Computed values

Within r2SCAN meta-GGA, lithium chromium titanate (P4<sub>3</sub>22) is found to have a calculated band gap of 2.04 eV.
TlSc<sub>4</sub>Se<sub>3</sub> (P6<sub>3</sub>/mmc) was studied in r2SCAN+rVV10, where its shear modulus equals 44 GPa and its Young's modulus equals 112 GPa.
GeSi2Se6 (C2/c) was studied in r2SCAN meta-GGA, where its electronic permittivity by r2SCAN equals 6.73.
rhombohedral gadolinium oxyfluoride was studied in an estimate of Ce³⁺'s light (PBEsol ΔSCF and a learned potential's force constants), where its estimated Stokes shift of Ce³⁺ equals 0.12 eV and its estimated width of each of Ce³⁺'s two emission bands at 300 K equals 144 meV.
The (210) face of full-Heusler Fe<sub>2</sub>TaGa was studied in r2SCAN meta-GGA, where its surface energy equals 2.43 J/m².
Within r2SCANh, Cu<sub>24</sub>Ta<sub>8</sub>TeSe<sub>31</sub> (R3m) is found to have a volume of 23.1 Å³ per atom.
Within r2SCAN meta-GGA, Nb5Se2S2 (C2/m) is found to have a magnetic moment of 0.00 μB per atom.
TmCuAl (P-62m) (pair: Al Cu) was studied in a learned potential, where its cost of the cheapest exchange of two atoms by a learned potential, in cells that it relaxed and DFT didn't equals 0.69 eV and its height of the lowest other order in the smallest cells, or in any if it lies clearly below the crystal, by a learned potential, in cells that it relaxed and DFT didn't equals 72 meV per atom.
YHf<sub>2</sub>N<sub>3</sub> (P-3m1) was studied in r2SCAN meta-GGA, where its formation energy equals -1.94 eV per atom.
Zr2CuGe4 (Cmcm) was studied in r2SCAN meta-GGA, where its shear modulus equals 82 GPa and its Young's modulus equals 201 GPa.
MoTeSe (Pnma) was studied in r2SCAN+D4, where its magnetic moment equals 0.00 μB per atom.
Li<sub>4</sub>Ti<sub>3</sub>Nb<sub>2</sub>V<sub>3</sub>O<sub>16</sub> (Cm) was studied in r2SCAN meta-GGA (remark: the magnetic order is undecided), where its largest atomic moment equals 1.80 μB, its magnetisation equals 0.02 T and its lead of parallel spins over the best other order equals -16 meV per magnetic atom.
The point defect Ni<sub>Si</sub> in MgCdSi<sub>2</sub>As<sub>4</sub> (I-4) was studied in the study of a defect (r2SCAN, along one configuration coordinate), where its width of the defect's emission band at half its height, at 300 K equals 0.22 eV and its defect's Huang-Rhys factor equals 7.6.
Within r2SCAN+U, Ca<sub>12</sub>Fe<sub>8</sub>Zr<sub>8</sub>SnSi<sub>3</sub>O<sub>48</sub> (I-4) is found to have a density of 4.28 g/cm³ and an energy above competing phases of 11 meV/atom.
AgBiF4 (P4/mmm) was studied in r2SCAN+rVV10, where its formation energy equals -2.14 eV per atom.
Zr2InN (P63/mmc) was studied in r2SCAN meta-GGA, where its elongation of the equilibrium shape equals 1.28, its flatness of the equilibrium shape equals 1, its share of the equilibrium shape on its main form of face equals 48 %, its mean surface energy of the equilibrium shape equals 1.606 J/m², its formation energy of a 5 nm particle equals -0.998 eV per atom and its sphericity of the equilibrium shape equals 0.93.
Within r2SCAN meta-GGA, the (011) surface of TeO2 (P212121) (against: SiC) is found to have a semilocal ionisation energy of 6.37 eV and a semilocal electron affinity of 2.85 eV.
The (021) surface of HfIrCu (Cmcm) was studied in r2SCAN meta-GGA, where its surface energy equals 1.98 J/m².
NiCu<sub>5</sub> (Cmmm) was studied in r2SCAN meta-GGA, where its bulk modulus equals 174 GPa.
Within r2SCAN meta-GGA, the (20-21) face of SrAl<sub>2</sub>Ge<sub>2</sub> (P-3m1) is found to have a surface energy of 0.75 J/m².
Fe4GeAs3 (Pm) was studied in r2SCAN meta-GGA, where its energy of the cheapest swap of two unlike atoms equals 0.01 eV.
Y3C (Immm) was studied in optB86b-vdW, where its density equals 4.65 g/cm³, its energy above competing phases equals 57 meV/atom and its states at Fermi level equals 1.38 per eV per atom.
Ca5Ir3O12 (P-62m) (j: 0.2, double counting: following, bands: r2scan, kelvin: 600) was studied in r2SCAN+DMFT at 600 K with J = 0.2 eV, where its magnetic ions' share of the states at the poorer edge of the gap by DMFT, taken as 0 if there is no gap or a wide band sets it equals 0.00 %.
Within HSE06 hybrid DFT, monoclinic samarium niobate (remark: 4f levels left out) is found to have a calculated band gap of 5.21 eV. Experimentally, it has a band gap of 4.95 eV (monoclinic fergusonite, powder, UV-vis diffuse reflectance).
Within RPBE, Sn3Se (Pmm2) (remark: on (010)) is found to have a double layer's capacitance in RPBE of 15.2 μF/cm² and a potential of zero charge in RPBE of -0.75 V.
Within r2SCAN+rVV10, K3Nb2S11 (C2/c) is found to have an energy of the cheapest swap of two unlike atoms of 3.55 eV.
Within optB86b-vdW, barium selenite (P2<sub>1</sub>/m) is found to have a magnetic moment of 0.00 μB per atom.
Within r2SCAN meta-GGA, the (001) face of La<sub>3</sub>PdCu<sub>3</sub> (Imm2) is found to have a surface energy of 0.62 J/m².
The (20-21) surface of hexagonal diamond Si (P63/mmc) was studied in r2SCAN meta-GGA, where its surface energy equals 1.43 J/m². When Si (Fd-3m) is measured, the surface energy is 1.24 J/m² (single crystal, solid-vapour).
Within r2SCAN meta-GGA, LaGaTe<sub>2</sub> (Pmc2<sub>1</sub>) is found to have a magnetic moment of 0.00 μB per atom.
ScSiI (P-3m1) was studied in r2SCAN+rVV10, where its density equals 4.49 g/cm³, its energy above competing phases equals 52 meV/atom, its cohesive energy equals 4.48 eV/atom and its states at Fermi level equals 0.30 per eV per atom.
Within r2SCAN+rVV10, the neutral point defect V<sub>In</sub> in BiInO<sub>2</sub> (P6<sub>3</sub>/mmc) is found to have a change of the net moment by a vacancy of 0.00 μB.